formula; symmetry; system; method; result; experimental value
MgCd3Te4; R3m, No. 160; -; r2SCAN+D3(BJ); volume 34.3 Å³/atom; -
Na3Ag3Sb2; R-3m, No. 166; ε_[0001] = -1%, uniaxial; PBEsol; volume 24.8 Å³/atom; -
Cs3SeO4H; P-43m; -; PBEsol; bulk modulus 20 GPa; -
Ag3ScCl6; R-3; -; r2SCAN+D3(BJ)-ATM; volume 23.2 Å³/atom; -
NbPt2; P6/mmm, No. 191; under 12 GPa; r2SCAN; volume 15.4 Å³/atom; NbPt2 (Immm) at ambient pressure: volume = 15.60 Å³/atom (diffraction)
Hf3STe3Se2; P1; -; rVV10; volume 28.6 Å³/atom; -
PdTeO4; C2/c, No. 15; -; PBEsol; energy of formation -0.65 eV/atom; -
LaRhAl4Si2; P4/mmm, No. 123; -; HSE12s; volume 18.0 Å³/atom; -